Na3BaLuSe4 [P-43m, No. 215] (+1.5% uniaxial strain parallel to [001]) was studied in DFT-PBEsol, where its harmonic mean of the directional hole effective masses equals 1.158 m_e, its strain energy equals 0.549 meV/atom and its uniaxial normal stress (compression negative) equals 0.401 GPa. Sr2ZrSnO6 [C2/m, No. 12] was studied in r2SCAN+rVV10 (remark: doubtful), where its harmonic mean of the directional hole effective masses equals 2.086 m_e. Within PBE+D3(BJ), Li2SrSnS4 [I-42m, No. 121] (-1.2% uniaxial strain parallel to [100]) is found to have a harmonic mean of the directional hole effective masses of 0.772 m_e, a strain energy of 0.725 meV/atom and a uniaxial normal stress (compression negative) of -0.887 GPa. Within GFN1-xTB (tight binding), 2H-WSe2 [P63/mmc, No. 194] ((0001) biaxial strain, ε = -1%) is found to have a harmonic mean of the directional hole effective masses of 0.845 m_e, a strain energy of 2.422 meV/atom and a mean in-plane stress (negative in compression) of -2.109 GPa. Experimentally, WSe2 (2H (Bernal-stacked) bilayer, P63/mmc) has a hole mass of 0.38 m_e (few layers, 2 layers, scanning SET compressibility).